compound; space group; system; experiment; theory; remark; result
Ba4PtO6; R-3c; 600 K; -; r²SCAN; -; "lattice heat conductivity 1.6 W/(m K); isotopically pure lattice thermal conductivity 1.6 W/(m K); κph with boundary scattering for 100 nm grains 1.4 W/(m K); lattice heat diffusivity 0.68 mm²/s; CV per unit volume 2.28 MJ/(m³ K); specific-heat-weighted anharmonic phonon linewidth in percent of frequency 5.0"
CuTiO3; P-1; 300 K; -; r²SCAN; -; "κL,a 10 W/(m K); b-axis lattice thermal conductivity 10 W/(m K); lattice part of the thermal conductivity along c 11 W/(m K)"
YSbS3; P21/m; 600 K; -; r2SCAN+rVV10; -; "lattice heat conductivity 1.9 W/(m K); isotopically pure lattice thermal conductivity 1.9 W/(m K); κph with boundary scattering for 100 nm grains 1.5 W/(m K); lattice heat diffusivity 1.1 mm²/s; CV per unit volume 1.77 MJ/(m³ K); specific-heat-weighted anharmonic phonon linewidth in percent of frequency 4.1"
Ba3NiSn2O9; P-3m1; at 300 K; -; r2SCAN+U; -; "κL,a 3.8 W/(m K); b-axis lattice thermal conductivity 3.8 W/(m K); lattice part of the thermal conductivity along c 3.2 W/(m K)"
Ba3SrRhO6; R-3c; 300 K; -; r²SCAN; -; "κL,a 3.2 W/(m K); b-axis lattice thermal conductivity 3.2 W/(m K); lattice part of the thermal conductivity along c 4.6 W/(m K)"
Co10Ge3O16; R-3m; 300 K; -; r2SCAN+U; -; "lattice heat conductivity 9.8 W/(m K); isotopically pure lattice thermal conductivity 9.9 W/(m K); κph with boundary scattering for 100 nm grains 5.9 W/(m K); lattice heat diffusivity 3.1 mm²/s; CV per unit volume 3.15 MJ/(m³ K); specific-heat-weighted anharmonic phonon linewidth in percent of frequency 2.1"
Sr4P2Se; Fd-3m; 300 K; -; r2SCAN+rVV10; -; "lattice heat conductivity 3.4 W/(m K); isotopically pure lattice thermal conductivity 3.4 W/(m K); κph with boundary scattering for 100 nm grains 2.2 W/(m K); lattice heat diffusivity 3.1 mm²/s; CV per unit volume 1.08 MJ/(m³ K); specific-heat-weighted anharmonic phonon linewidth in percent of frequency 1.3"
SrMgSn(PO4)2; P-1; 300 K; -; r²SCAN; -; "κL,a 1.2 W/(m K); b-axis lattice thermal conductivity 1.4 W/(m K); lattice part of the thermal conductivity along c 1.2 W/(m K)"
Ga3PSe3; Pmn21; 300 K; -; r²SCAN; -; "κL,a 12 W/(m K); b-axis lattice thermal conductivity 4.3 W/(m K); lattice part of the thermal conductivity along c 5.6 W/(m K)"
Rb4MnBr6; R-3c; 300 K; -; r2SCAN+U+rVV10; -; "κL,a 0.39 W/(m K); b-axis lattice thermal conductivity 0.39 W/(m K); lattice part of the thermal conductivity along c 0.53 W/(m K)"
K2LiTiAs2; Ibam; 300 K; -; r2SCAN+rVV10; -; "κL,a 3.6 W/(m K); b-axis lattice thermal conductivity 1.8 W/(m K); lattice part of the thermal conductivity along c 4.9 W/(m K)"
SrFe2O4; P21/m; 600 K; -; r2SCAN+U; -; "lattice heat conductivity 3.7 W/(m K); isotopically pure lattice thermal conductivity 3.7 W/(m K); κph with boundary scattering for 100 nm grains 2.9 W/(m K); lattice heat diffusivity 1.2 mm²/s; CV per unit volume 3.12 MJ/(m³ K); specific-heat-weighted anharmonic phonon linewidth in percent of frequency 5.4"
CsLuSe2; R-3m; at 300 K; -; r2SCAN+rVV10; -; "κL,a 3.2 W/(m K); b-axis lattice thermal conductivity 3.2 W/(m K); lattice part of the thermal conductivity along c 2.4 W/(m K)"
2H-CuFeO2; -; 300 K; CuFeO2 (R-3m): thermal conductivity 6 W/(m K) (304 K); r2SCAN+U; -; "lattice heat conductivity 23 W/(m K); isotopically pure lattice thermal conductivity 23 W/(m K); κph with boundary scattering for 100 nm grains 11 W/(m K); lattice heat diffusivity 7.9 mm²/s; CV per unit volume 2.87 MJ/(m³ K); specific-heat-weighted anharmonic phonon linewidth in percent of frequency 1.8"
Cs2V4O9; P42/m; 600 K; -; r2SCAN+U; -; "κL,a 1.2 W/(m K); b-axis lattice thermal conductivity 1.2 W/(m K); lattice part of the thermal conductivity along c 0.53 W/(m K)"
BeP2N4; R-3; at 300 K; -; r²SCAN; -; "lattice heat conductivity 94 W/(m K); isotopically pure lattice thermal conductivity 94 W/(m K); κph with boundary scattering for 100 nm grains 26 W/(m K); lattice heat diffusivity 42 mm²/s; CV per unit volume 2.23 MJ/(m³ K); specific-heat-weighted anharmonic phonon linewidth in percent of frequency 0.22"
Mg6CdZnO8; P4/mmm; at 600 K; -; r²SCAN; -; "lattice heat conductivity 5.5 W/(m K); isotopically pure lattice thermal conductivity 5.6 W/(m K); κph with boundary scattering for 100 nm grains 3.8 W/(m K); lattice heat diffusivity 1.4 mm²/s; CV per unit volume 3.89 MJ/(m³ K); specific-heat-weighted anharmonic phonon linewidth in percent of frequency 5.7"
ZnCr2O4; Fd-3m; at 300 K; -; r2SCAN+U; -; "lattice heat conductivity 46 W/(m K); isotopically pure lattice thermal conductivity 48 W/(m K); κph with boundary scattering for 100 nm grains 17 W/(m K); lattice heat diffusivity 16 mm²/s; CV per unit volume 2.91 MJ/(m³ K); specific-heat-weighted anharmonic phonon linewidth in percent of frequency 0.54"
NiCoP4O12; C2/c; 300 K; -; r2SCAN+U; -; "κL,a 1.7 W/(m K); b-axis lattice thermal conductivity 2.0 W/(m K); lattice part of the thermal conductivity along c 1.9 W/(m K)"
La3NiGaS7; P63; 600 K; -; r²SCAN; -; "lattice heat conductivity 1.0 W/(m K); isotopically pure lattice thermal conductivity 1.0 W/(m K); κph with boundary scattering for 100 nm grains 0.83 W/(m K); lattice heat diffusivity 0.56 mm²/s; CV per unit volume 1.78 MJ/(m³ K); specific-heat-weighted anharmonic phonon linewidth in percent of frequency 5.4"
YWN3; P21/m; at 300 K; -; r²SCAN; -; "lattice heat conductivity 9.2 W/(m K); isotopically pure lattice thermal conductivity 9.2 W/(m K); κph with boundary scattering for 100 nm grains 5.8 W/(m K); lattice heat diffusivity 4.7 mm²/s; CV per unit volume 1.94 MJ/(m³ K); specific-heat-weighted anharmonic phonon linewidth in percent of frequency 2.0"
half-Heusler ScNiBi; -; 600 K; -; r²SCAN; -; "lattice heat conductivity 5.2 W/(m K); isotopically pure lattice thermal conductivity 5.3 W/(m K); κph with boundary scattering for 100 nm grains 3.7 W/(m K); lattice heat diffusivity 2.6 mm²/s; CV per unit volume 2.05 MJ/(m³ K); specific-heat-weighted anharmonic phonon linewidth in percent of frequency 1.2"
monazite-type CaSO4; P21/c; at 300 K; "CaSO4 (CaSO4 II (anhydrite), Cmcm): thermal conductivity 4.757 W/(m K); CaSO4 (anhydrite, Cmcm): thermal conductivity 4.76 W/(m K) (polycrystal, 298 K, mineral aggregate, average over orientations)"; r²SCAN; -; "κL,a 2.1 W/(m K); b-axis lattice thermal conductivity 1.8 W/(m K); lattice part of the thermal conductivity along c 1.9 W/(m K)"
NiPS3; R-3; 600 K; -; r2SCAN+rVV10; -; "κL,a 5.9 W/(m K); b-axis lattice thermal conductivity 5.9 W/(m K); lattice part of the thermal conductivity along c 0.93 W/(m K)"
hexagonal YGaO3; P63cm; 600 K; -; r²SCAN; -; "lattice heat conductivity 5.5 W/(m K); isotopically pure lattice thermal conductivity 5.6 W/(m K); κph with boundary scattering for 100 nm grains 3.8 W/(m K); lattice heat diffusivity 1.8 mm²/s; CV per unit volume 3.15 MJ/(m³ K); specific-heat-weighted anharmonic phonon linewidth in percent of frequency 6.1"
MnTi2GeO6; R3; 300 K; -; r2SCAN+U; -; "κL,a 2.5 W/(m K); b-axis lattice thermal conductivity 2.5 W/(m K); lattice part of the thermal conductivity along c 0.96 W/(m K)"
double perovskite Y2NiRuO6; -; 600 K; -; r2SCAN+U; -; "lattice heat conductivity 3.4 W/(m K); isotopically pure lattice thermal conductivity 3.4 W/(m K); κph with boundary scattering for 100 nm grains 2.8 W/(m K); lattice heat diffusivity 0.99 mm²/s; CV per unit volume 3.44 MJ/(m³ K); specific-heat-weighted anharmonic phonon linewidth in percent of frequency 4.2"
Ca3Al3SbSi2O14; P321; 300 K; -; r²SCAN; -; "lattice heat conductivity 1.9 W/(m K); isotopically pure lattice thermal conductivity 1.9 W/(m K); κph with boundary scattering for 100 nm grains 1.8 W/(m K); lattice heat diffusivity 0.80 mm²/s; CV per unit volume 2.38 MJ/(m³ K); specific-heat-weighted anharmonic phonon linewidth in percent of frequency 3.8"
CaAlAsO; P63mc; 300 K; -; r²SCAN; -; "κL,a 11 W/(m K); b-axis lattice thermal conductivity 11 W/(m K); lattice part of the thermal conductivity along c 6.6 W/(m K)"
Ba2Fe2Ti4O13; C2/m; 600 K; -; r2SCAN+U; -; "κL,a 1.9 W/(m K); b-axis lattice thermal conductivity 2.9 W/(m K); lattice part of the thermal conductivity along c 2.3 W/(m K)"
MgB2O4; Pbcn; 300 K; -; r²SCAN; -; "κL,a 3.7 W/(m K); b-axis lattice thermal conductivity 12 W/(m K); lattice part of the thermal conductivity along c 4.2 W/(m K)"
MoSi2-type Ti2Pd; -; 600 K; -; r²SCAN; "metallic, and in good metals electrons carry most of the heat; by r2SCAN, their part is 47 W/(m K) at 300 K; the lattice part leaves out scattering by electrons, so may be too high"; "κL,a 5.0 W/(m K); b-axis lattice thermal conductivity 5.0 W/(m K); lattice part of the thermal conductivity along c 4.1 W/(m K)"